Q: What does r²SCAN give for La2PtAs (space group I41/amd)?
A: The crystal density is 7.94 g/cc, the energy above the lowest-energy combination of other phases is 136 meV per atom, the cohesive energy (E_coh) is 5.52 eV/atom and the density of states at the Fermi level is 0.75 per eV per atom.

Q: What does r2SCAN+rVV10 give for potassium platinum antimonide (K₃Pt₃Sb₂) (space group #166)?
A: The cell volume per atom is 25.7 Å³ per atom.

Task: estimate the r2SCAN0 result for rubidium aluminum fluoride (RbAlF₄) (space group #127).
Answer: net magnetization 0.00 Bohr magnetons per atom

Task: estimate the GGA-PBE result for potassium osmium fluoride (KOsF₆) (space group #148).
Answer: crystal density 4.24 g/cc, energy above the lowest-energy combination of other phases -141 meV per atom and cohesive energy (E_coh) 4.21 eV/atom

Q: What does GGA-PBE give for Be (space group #194) (non-spin-polarized)?
A: The cell volume per atom is 7.9 Å³ per atom.

Task: estimate the r²SCAN result for Tl3SnS4 (space group I-43m).
Answer: theoretical E_gap 0.00 eV

Task: estimate the r²SCAN result for tantalum vanadium tungsten boride (TaVW₂B₆) (space group #38).
Answer: formation energy from the elements -0.58 eV/atom

Task: estimate the r²SCAN result for B₂BiEuO₆ (space group #148) (remark: the magnetic order is undecided).
Answer: maximum local magnetic moment 6.01 Bohr magnetons, saturation magnetic polarisation Js 0.54 T and ferromagnetic stabilization energy relative to the lowest competing magnetic order 0.0 meV per magnetic atom

Task: estimate the r2SCANh result for actinium tantalum oxide (AcTaO₄) (space group #36).
Answer: theoretical E_gap 4.64 eV

Measurements on PbHfO3 (Pbam) find a volume of 13.97 Å³/atom (diffraction).
Task: estimate the GGA-PBE result for lead hafnium oxide (PbHfO₃) (space group #74).
Answer: cell volume per atom 14.3 Å³ per atom

Q: What does r2SCAN+U give for rubidium lithium iron oxide (RbLiFe₂O₄) (space group #28)?
A: The net magnetization is 0.00 Bohr magnetons per atom.

Task: estimate the GGA-PBE result for ZrVMo intermetallic (space group #74).
Answer: formation energy from the elements -0.11 eV/atom